Computed values

According to PBEsol, the (010) surface of orthorhombic HfPdSb (space group Pnma, no. 62) (10.9 Å film) has a γ_surf of 1.32 J m⁻². At the PBEsol level, the (11-20) surface of CaZn (space group R-3m) (4.3 Å film) shows an E_vac − EF of 3.09 eV. According to PBEsol, the (010) surface of Ga2SSeTe (space group Cc) (10.3 Å film) has an electron affinity of 4.32 eV. At the HISS level, monoclinic As2SSc6Se (space group Pm, no. 6) shows a density of electronic states g(E) within roughly 0.4 eV on either side of the Fermi level of 0.416 states/eV per atom. At the HSE06 level, orthorhombic AsGa2P (space group Pmc21, no. 26) shows a bulk modulus of 76 GPa. According to r²SCAN, orthorhombic Mg8SeTe7 (space group Pmm2, no. 25) has a bulk modulus of 39 GPa. At the PBEsol level, bromine substituting for fluorine in scheelite-type F4LiSc (1 in 16) shows a theoretical widest DOS gap near the Fermi level EF of 4.414 eV and a theoretical E_gap (HOMO-LUMO) of 4.414 eV. At the PBEsol level, La substituting for Ca in Ba3Ca (space group C2/m) (1 in 8) shows a density of electronic states g(E) within roughly 0.4 eV on either side of the Fermi level of 1.738 states/eV per atom. At the LDA level, tellurium substituting for selenium in a sheet of MgPSe3 (1 in 24) shows an electron affinity of 4.04 eV. According to BEEF-vdW, the (001) surface of orthorhombic GaMgSc (space group Pnma, no. 62) (4.1 Å film) has an E_vac − EF of 3.68 eV. At the PBEsol level, vanadium substituting for molybdenum in monoclinic MoO4Zn (space group P21/c, no. 14) (1 in 4) shows a theoretical widest DOS gap near the Fermi level EF of 3.744 eV and a theoretical E_gap (HOMO-LUMO) of 0.049 eV. When MoO4Zn (P2/c) is measured, the optical gap is 3.17 eV (at an unstated temperature, by optical absorption, on a powder of microcrystals). At the HSE06 level, the neutral hydrogen interstitial in trigonal AgF6KRu (space group P312, no. 149) (27-atom cell) shows a theoretical E_gap (HOMO-LUMO) of 0.114 eV, a total spin moment per cell of 5 Bohr magnetons and a largest single-site spin moment (m_max) of 1.369 Bohr magnetons. According to HSE06, a neutral Ni-on-Rh antisite in TiRh2Ni (space group P4/mmm) (32-atom cell) has a density of electronic states g(E) within roughly 0.4 eV on either side of the Fermi level of 0.599 states/eV per atom. According to r2SCAN+D3(BJ), a sheet of rhombohedral Hf3S8Zr (space group R-3m, no. 166) (1 layer) has an ionization potential (IP) of 6.72 eV. At the PBEsol+D3(BJ) level, the (11-20) surface of Cd3Zn2S2Se3 (space group R3m) (6.1 Å film) shows an ionization potential (IP) of 5.84 eV. At the SOGGA11 level, arsenic substituting for sulfur in tetragonal Be2SSe (space group I-42d, no. 122) (1 in 8) (remark: doubtful) shows a total spin moment per cell of 0.329 Bohr magnetons and a largest single-site spin moment (m_max) of 0.081 Bohr magnetons.